ordered In₀.₅Ga₀.₅As₀.₅P₀.₅ in Pmm2 by DFT-LDA -> average volume per atom 23.5 Å³ per atom
Ca₃Ru₂ in P4₁32 by MS2 -> electronic density of states near the Fermi level (within about 0.4 eV) 0.902 states/eV per atom
CuZnO₂ in P3m1 by DFT (PBEsol) -> formation energy from the elements -0.92 eV per atom
ordered Sn₀.₅Ge₀.₅Se in P4/mmm by DFT (PBE) -> average volume per atom 25.6 Å³ per atom
MoS2, sheet, +1.2% biaxial strain in its plane by HSE06@PBE -> computed lowest direct bandgap 2.017 eV
HfTaTi₂Si₄ in Pmm2 by r2SCAN meta-GGA -> formation energy from the elements -0.42 eV per atom
rocksalt TiC by DFT-LDA -> Voigt-Reuss-Hill Poisson ratio ν_VRH 0.219, polycrystalline longitudinal sound velocity 10.34 km s⁻¹, polycrystalline transverse sound velocity 6.199 km s⁻¹, Debye temperature Θ_D from the average sound velocity 957.4 K [experiment: Poisson's ratio = 0.19 (face centered cubic), longitudinal speed of sound = 10.03 km/s (298 K), transverse speed of sound = 6.1 km/s (ceramic, 96% dense, pulse-echo ultrasonic), Debye temperature = 923 K]
Cd3GaC in Pm-3m by r2SCAN meta-GGA (remark: without LO-TO splitting) -> maximum zone-center phonon frequency (no LO-TO splitting) 418 cm⁻¹
Zr₂CN in P4/mmm, (100) in-plane biaxial strain of +3% by DFT (PBEsol) -> lowest zone-center optical phonon frequency (negative if imaginary) 197.4 cm⁻¹
Ag₃In in P-3m1, (0001) in-plane biaxial strain of +2.4% by DFT (PBEsol) -> average volume per atom 18.7 Å³ per atom [experiment: unstrained Ag3In (Pm-3m): volume = 17.79 Å³/atom (diffraction)]
rutile SnO₂ in P4₂/mnm by DFT (PBE) -> average volume per atom 13.0 Å³ per atom [experiment: volume = 11.97 Å³/atom (diffraction)]
rocksalt CrN in Fm-3m by DFT (PBEsol) (remark: not the ground state) -> average volume per atom 8.3 Å³ per atom [experiment: volume = 8.92 Å³/atom (diffraction)]
HgTe in P6422 by AM05 (remark: doubtful) -> electronic density of states near the Fermi level (within about 0.2 eV) 0.043 states/eV per atom
Pb₆S₃SeTe₂ in C2/m by r2SCAN meta-GGA -> formation energy from the elements -0.60 eV per atom
CrNiSb in P-62m, (0001) in-plane biaxial strain of +0.5% by PET-OMat-S (machine-learned potential) -> strain energy E_s 0.299 meV atom⁻¹, mean in-plane stress σ_∥ (positive = tensile) 0.571 GPa
TaMoC₂ in P4/mmm by PET-OMat-S (machine-learned potential) -> lowest zone-center optical phonon frequency (negative if imaginary) 71.46 cm⁻¹
PdSi in P2₁3 by PET-MAD-S 1.6 (machine-learned potential) -> average volume per atom 14.2 Å³ per atom [experiment: PdSi (Pnma): volume = 14.65 Å³/atom (diffraction)]
K₂NaCl₃ in P-3m1, (0001) in-plane biaxial strain of +0.75% by DFT (PBEsol) -> computed band gap 4.94 eV
MnNiC₂O₆ in R-3 by PET-OMat-S (machine-learned potential) -> average volume per atom 10.0 Å³ per atom
La₂CdS₄ in I-42d by DFT (PBE) -> average volume per atom 23.9 Å³ per atom
CaAgP in P-62m by HSE06 hybrid DFT -> computed lowest direct bandgap 0.219 eV
HfSSe, two-dimensional crystal by HSE06@PBE -> computed band gap 1.51 eV
YZn₃PAs₂ in P-6m2 by PET-OMAD-S (machine-learned potential) -> lowest zone-center optical phonon frequency (negative if imaginary) 28.90 cm⁻¹
CuGaS₂ in R-3m, (0001) in-plane biaxial strain of +3% by r2SCAN meta-GGA -> a-axis length 3.633 Å, lattice constant c 17.00 Å, ρ_calc 5.060 g/cc, average nearest-neighbour interatomic distance 2.528 Å, distance from gallium to the closest atom in its first coordination shell 2.525 Å, distance from gallium to the furthest atom in its first coordination sphere 2.525 Å [experiment: unstrained CuGaS2 (I-42d): density = 4.45 g/cm³ (single crystal)]